First-principles data

B3LYP run on 3C-SiC [F-43m] finished: lattice parameter a = 4.375 angstrom [expt.: a = 4.348 Å (cubic)]
OFR2 run on CsCl-type LuPd finished: lattice parameter a = 3.396 angstrom [expt.: a = 3.422 Å (diffraction)]
hybrid DFT (HSE06) run on hemimorphite (Zn4Si2O7(OH)2·H2O) finished: calculated band-gap energy = 5.20 eV
B3LYP run on NaB15 [#74] finished: calculated band-gap energy = 1.15 eV
DFT-PBEsol run on ScCl3 [R-3] finished: lattice parameter a = 6.360 angstrom, unit cell dimension c = 18.847 angstrom [expt.: a = 6.384, c = 17.78 Å (BiI3 type)]
DFT (r2SCAN) run on LuCo3B2 [#191] finished: v_L = 6.46 km s⁻¹
SCAN run on YGa [Cmcm] finished: lattice parameter a = 4.304 angstrom, cell parameter along the b axis = 10.857 angstrom, unit cell dimension c = 4.060 angstrom [expt.: a = 4.302, b = 10.86, c = 4.073 Å (on the paper's own axes)]
vdW-DF2 run on 1T-titanium diselenide finished: E_f = -1.11 eV/atom